Simulation summary

Calculations on the (010) surface of In6P3Sb2As (Cm) (6.5 Å film) with DFT (PBEsol) yield a mean distance to the nearest neighbour of 2.593 Å, a distance between the film's outermost nuclei of 5.186 Å and a shortest distance between two atoms of 2.516 Å. With r2SCAN meta-GGA, we obtain for Ce substituting for Mg in beta-MgPd3 (Pm-3m) (25% Ce) a density of states within about 0.4 eV of the Fermi level of 0.651 states/eV per atom. Calculations on a sheet of BN (P-6m2) (2 layers) with r²SCAN+rVV10 (remark: doubtful) yield an electron affinity of 1.1 eV. Experiment gives BN (cubic, F-43m) an electron affinity of -0.3 eV. Calculations on the (110) indium antimonide surface (11.7 Å thick layer) with HSE06 hybrid DFT yield an electron affinity of 3.7 eV. Measurements on it find an electron affinity of 4.59 eV (single crystal, (110) face, photoelectric threshold minus gap). Calculations on the (11-20) rhombohedral InNaSe2 surface (R-3m) (7.9 Å thick layer) with DFT-LDA yield an ionization potential of 5.6 eV. Calculations on monoclinic C6Si5Sn (Pm) with DFT (PBEsol) yield a shear modulus (Hill average) of 158.1 GPa, a Young's modulus (Hill average) of 376.6 GPa, a highest zone-centre vibration of the computed cell of 881.3 cm⁻¹ and a hole mass (harmonic mean over directions) of 0.553 m_e. With DFT-LDA, we obtain for the Sb_As defect in tetragonal AsBaCu2P (I4mm) (on 1 of 5 sublattice sites) (remark: doubtful: it includes the strain energy of another functional's geometry) a substitution energy of 0.4 eV. Calculations on the (010) orthorhombic AlAs2In2Sb surface (Imm2) (4.3 Å thick layer) with DFT (PBEsol) yield a mean distance to the nearest neighbour of 2.562 Å, a distance between the film's outermost nuclei of 4.254 Å and a shortest distance between two atoms of 2.507 Å. With DFT (PBEsol), we obtain for a sheet of Sn2Pt2Se7S (remark: doubtful: the reference from which the result counts may be unsound) an electron affinity of 4.6 eV. Calculations on cubic CSi7 (P-43m) with DFT (PBEsol) yield a density of states within about 0.4 eV of the Fermi level of 0.097 states/eV per atom and an energy of mixing from C and Si in the Fd-3m structure of 168.5 meV/atom. Calculations on rhombohedral perovskite AlBiO3 with PBE0 yield a theoretical band gap of 4.8 eV. With optB86b-vdW, we obtain for the (010) orthorhombic N2Na3O6P surface (Imm2) (15.7 Å thick layer) an ionization potential of 5.5 eV. Calculations on the (100) orthorhombic TaW2 surface (Fmmm) (6.4 Å thick layer) with DFT (PBE) (remark: doubtful: it includes the strain energy of another functional's geometry) yield a surface energy of 3.9 J/m². Calculations on the (11-20) surface of delafossite PdCoO2 (R-3m) (5.7 Å film) with DFT (PBE) yield a work function of 4.8 eV. Measurements on PdCoO2 (R-3m) find a work function of 7.8 eV (single crystal, (0001) face, scanning tunnelling microscopy). Calculations on the Al_Co defect (4-fold site) in spinel tricobalt tetrasulfide (with 16.7% aluminum) with r²SCAN+rVV10 yield a density of states within about 0.4 eV of the Fermi level of 0.278 states/eV per atom, a spin polarisation near the Fermi level of -75.28 %, a net spin moment of the cell of 2.001 μB and a largest spin moment on one atom of 1.841 μB. With DFT-LDA, we obtain for monoclinic S2Se2SnZr (Pm) a density of states within about 0.2 eV of the Fermi level of 0.197 states/eV per atom. With GFN1-xTB (tight binding), we obtain for the Zr_i^{0} defect in trigonal S3SeZr2 (P3m1) (supercell size: 24 atoms) (remark: doubtful: it relaxed to a cell whose proportions differ from the given one's by over 8%) a density of states within about 0.4 eV of the Fermi level of 0.810 states/eV per atom. Calculations on monoclinic Ga4N6ScY (Cm) with DFT (PBEsol) yield a mean electronic relative permittivity of 6.234 and a long-wavelength refractive index (mean over directions) of 2.497. Calculations on the v_Te^{0} defect (site 3 of 3) in monoclinic Mo2SeTe3 (P21/m) (24-atom supercell, elemental reference states) with r²SCAN+D3(BJ) yield a defect formation energy of 2.2 eV. With DFT (PBE), we obtain for monoclinic C6Ti5W (C2/m) a theoretical band gap of 0.0 eV. Calculations on the (100) tetragonal CaCo2P2 surface (I4/mmm) (3.8 Å thick layer) with CHGNet 0.3.0 (machine-learned potential) yield a surface energy of 0.9 J/m². With rev-vdW-DF2, we obtain for Sn substituting for Sb in paraelectric SbSI (Pnma) (1 in 8) (remark: doubtful: the moment doesn't fit the electron count, so bands are partly filled on this k-mesh) a theoretical widest gap near the Fermi level of 1.149 eV and a theoretical gap between filled and empty levels of 0.000 eV. When undoped SbSI (Pnma) is measured, the band gap is 1.88 eV. With r²SCAN+rVV10, we obtain for a two-dimensional crystal of rhombohedral BiSbSe2Te (R3m) (2L) an ionization potential of 5.6 eV. Calculations on cubic dititanium carbide with DFT (PBEsol) yield a lattice constant a of 8.548 Å, a density of 4.583 g/cm³, a mean distance to the nearest neighbour of 2.088 Å and a shortest distance between two atoms of 2.088 Å. In the lab, it shows a = 8.6 Å (ordered carbon vacancies, 33 at.% C). Calculations on tetragonal O4SiSn (P-421m) with HSE06 hybrid DFT yield a theoretical widest gap near the Fermi level of 3.857 eV and a theoretical gap between filled and empty levels of 3.857 eV. Calculations on the v_As^{0} defect (site 5 of 5) in monoclinic As5In6P (Cm) (36-atom supercell, elemental reference states) with r²SCAN+D3(BJ) (remark: doubtful: it includes the strain energy of another functional's geometry) yield a defect formation energy of 3.0 eV. Calculations on the v_Ti^{0} defect in tetragonal B4C4CaTi (P4/m) (40-atom supercell, elemental reference states) with PET-MAD-S 1.6 (machine-learned potential) yield a defect formation energy of 2.7 eV. Calculations on the (010) monoclinic Pt2SSe2Te surface (Cm) (3.8 Å thick layer) with r2SCAN meta-GGA yield an electron affinity of 4.2 eV. With PBE+D3(BJ), we obtain for Al2In2AsSb3 (Cmm2) an energy of mixing from In4AsSb3 and Al4AsSb3 in the P-43m structure of 9.177 meV/atom and a highest zone-centre vibration of the computed cell of 321.2 cm⁻¹. With DFT (PBE), we obtain for the (0001) surface of LiAg3 (P63/mmc) (11.7 Å film) a density of states at the Fermi level of 0.374 states/eV per atom. With PBE+D3(BJ), we obtain for a two-dimensional crystal of monoclinic AgP2SbSe6 (C2) (2L) a mean electron mass of 0.16 electron masses. Calculations on the (110) surface of zinc-blende GaSb (F-43m) (8.8 Å film) with DFT-LDA (remark: doubtful: it includes the strain energy of another functional's geometry) yield a surface energy of 0.6 J/m².